Simulation summary

## InAuPdSb (space group P3m1)
PET-OMAD-S (machine-learned potential) results
bulk elastic modulus: 98 GPa

## CsCl-type RuTi, at 9 GPa
PET-OMAD-S (machine-learned potential) results
remark: without LO-TO splitting
top zone-centre optical mode: 239 cm-1

## Al2HgTe4 (space group I-4)
PBEsol results
modulus of rigidity (Hill average): 17.39 GPa
E_VRH: 43.81 GPa
second-order elastic constant C11: 44.88 GPa
second-order elastic constant C12: 19.41 GPa
second-order elastic constant C13: 25.02 GPa

## rock-salt SnSe (space group Fm-3m)
PBEsol results
length of lattice vector a: 5.941 Å
ρ_calc: 6.263 g/cm³
mean nearest-neighbour distance: 2.970 Å
mean bond length at the Sn site for 6-fold coordination: 2.970 Å
experimental value: a = 6.02 Å (halite, 298 K); SnSe (Pnma): density = 6.18 g/cm³ (theoretical (fully dense) density)

## marcasite-type ruthenium diarsenide (space group Pnnm), (100) in-plane biaxial strain of -0.75%
PBEsol results
min. optical phonon freq. at Γ (imag. as negative): 128.4 cm-1
Tr(κL)/3 at 300 K: 37.20 W m-1 K-1
mean phonon thermal conductivity κph at 300 K, excluding phonon-isotope scattering: 39.55 W m-1 K-1
experimental value: unstrained RuAs2 (Pnnm): thermal conductivity = 16 W/(m K) (polycrystal, 295 K, laser flash)

## AlBAs2 (space group P-4m2), ε_[100] = +0.5%, uniaxial
PBEsol results
modulus of rigidity (Hill average): 61.72 GPa
E_VRH: 152.1 GPa
elastic strain energy: 0.220 meV atom⁻¹
uniaxial stress (+ tensile, − compressive): 0.811 GPa
Poisson's ratio (Hill): 0.232

## cubic strontium fluoride, at 20 GPa
PBEsol results
min. optical phonon freq. at Γ (imag. as negative): 320.6 cm-1
Tr(κL)/3 at 300 K: 35.49 W m-1 K-1
mean phonon thermal conductivity κph at 300 K, excluding phonon-isotope scattering: 35.73 W m-1 K-1
experimental value: SrF2 (Fm-3m) at ambient pressure: thermal conductivity = 0.1 W/(cm K)

## hcp ruthenium metal, at 3 GPa
r2SCAN results
density of states within about 0.2 eV of the Fermi energy: 0.742 states/eV per atom
average Fermi velocity: 7.232 10⁵ m/s

## beta-silicon carbide, at 5 GPa
PBEsol results
length of lattice vector a: 4.325 Å
ρ_calc: 3.291 g/cm³
mean nearest-neighbour distance: 1.873 Å
shortest Si nearest-neighbour distance: 1.873 Å
maximum distance from Si to its first-shell neighbors: 1.873 Å
relative change in volume ΔV/V0: -2.146 %
experimental value: SiC (3C, F-43m) at ambient pressure: density = 3.22 g/cm³ (300 K); SiC (zincblende, F-43m) at ambient pressure: a = 4.34 Å

## ZnCdMgTe3 (space group P3m1)
PBEsol results
length of lattice vector a: 4.474 Å
lattice parameter c: 11.01 Å
ρ_calc: 5.090 g/cm³
mean nearest-neighbour distance: 2.709 Å

## zinc-blende beryllium selenide
PBEsol results
average electron effective mass: 0.34 m_e

## Al3Pt2 (space group P-3m1)
PBEsol results
ρ × λ parallel to the c axis: 27.18 10⁻¹⁶ Ω m²

## ZrMoGe2 (space group R-3m)
PBEsol results
ρ_calc: 7.691 g/cm³
mean nearest-neighbour distance: 2.585 Å
length of lattice vector a: 3.710 Å
lattice parameter c: 18.06 Å
⟨dNN⟩ (Mo site, 6-fold coordination): 2.550 Å

## blue gold (In2Au), ε_biax = +3% in the (111) plane, all other strains zero
PET-MAD-S 1.6 (machine-learned potential) results
min. optical phonon freq. at Γ (imag. as negative): 92.39 cm-1

## cubic cadmium telluride
PBE results
harmonic average of the effective mass of holes over crystal directions: 0.133 m_e
experimental value: hole mass = 0.72 mₑ (of the heavy hole)

## rock-salt NaCl (space group Fm-3m), at 6 GPa
PBEsol results
remark: without LO-TO splitting
top zone-centre optical mode: 242 cm-1
experimental value: NaCl (Fm-3m): highest zone-centre phonon = 164 cm⁻¹ (film, far-infrared transmission)